Calculated properties

PBE+D3 gives Cr₂₃C₆ [Fm-3m] an a-axis length of 10.458 angstrom. Measurements on it find a = 10.659 Å (complex fcc).

vdW-DF-cx predicts that B19 MoPt has an a-axis length of 4.464 angstrom, a cell length b of 2.725 angstrom and a length of lattice vector c of 4.921 angstrom. When it is measured, a = 4.475, b = 2.729, c = 4.914 Å (on the paper's own axes).

r²SCAN-L predicts that chalcopyrite MgSiP₂ has an a-axis length of 5.684 angstrom and a length of lattice vector c of 10.228 angstrom. In the lab, it shows a = 5.721 Å.

revPBE+D3 predicts that chalcopyrite AgAlS₂ has an a-axis length of 5.688 angstrom and a length of lattice vector c of 10.154 angstrom. When it is measured, a = 5.707, c = 10.28 Å (chalcopyrite, 298 K).

r²SCAN0 predicts that corundum-type Ti₂O₃ [R-3c] has an a-axis length of 5.189 angstrom and a length of lattice vector c of 13.620 angstrom. When Ti2O3 (R-3c) is measured, a = 5.157, c = 13.61 Å (corundum, 296 K, X-ray diffraction).

PBE+D3 predicts that α-WCl₆ has an a-axis length of 6.124 angstrom and a length of lattice vector c of 16.769 angstrom. In experiments on WCl6 (R-3), a = 6.1, c = 16.71 Å (α).

r²SCANh gives alpha-SnS [Pnma] an a-axis length of 11.385 angstrom, a cell length b of 3.954 angstrom and a length of lattice vector c of 4.536 angstrom. Experimentally, it has a = 11.188, b = 3.977, c = 4.318 Å (295 K, powder XRD, on the paper's own axes).

rVV10 gives Heusler Ru₂MnGa [Fm-3m] an a-axis length of 6.025 angstrom. Measurements on Ru2MnGa (Fm-3m) find a = 5.992 Å (L21, 298 K).

rVV10 predicts that K₂PdSe₁₀ [Pbam] has an a-axis length of 8.348 angstrom, a cell length b of 16.537 angstrom and a length of lattice vector c of 11.171 angstrom.

AM05 predicts that Heusler Mn2VAl [Fm-3m] has an a-axis length of 5.737 angstrom. As measured, it has a = 5.874 Å (L21, 298 K).

r2SCAN meta-GGA gives SrMg₃SiN₄ [I4₁/a] an a-axis length of 11.543 angstrom and a length of lattice vector c of 13.571 angstrom. When it is measured, a = 11.495, c = 13.512 Å (293 K, diffraction).

rVV10 predicts that Bi2Ga4O9 [Pbam] has an a-axis length of 8.010 angstrom, a cell length b of 8.484 angstrom and a length of lattice vector c of 6.022 angstrom. Experiment gives it a = 7.733, b = 8.173, c = 5.823 Å (293 K, diffraction, on the paper's own axes).

revTPSS predicts that Tl₃TaS₄ [I-43m] has an a-axis length of 7.684 angstrom. Experimentally, Tl3TaS4 (I-43m) has a = 7.67 Å (diffraction).

r²SCAN+D3 predicts that GdN [Fm-3m] has an a-axis length of 4.953 angstrom. Experimentally, GdN (Fm-3m) has a = 4.99 Å (NaCl type).

BEEF-vdW predicts that Ga₂Sn₂S₅ [Pna2₁] has an a-axis length of 12.811 angstrom, a cell length b of 6.436 angstrom and a length of lattice vector c of 11.166 angstrom. Measurements on it find a = 12.41, b = 6.22, c = 10.88 Å (diffraction, on the paper's own axes).

GGA-PBEsol predicts that monoclinic double perovskite Sr₂YbNbO₆ has an a-axis length of 5.753 angstrom, a cell length b of 5.823 angstrom, a length of lattice vector c of 9.954 angstrom and a beta of 125.08 deg. Experimentally, it has a = 5.79, b = 5.817 Å (295 K, neutron powder diffraction, on the paper's own axes).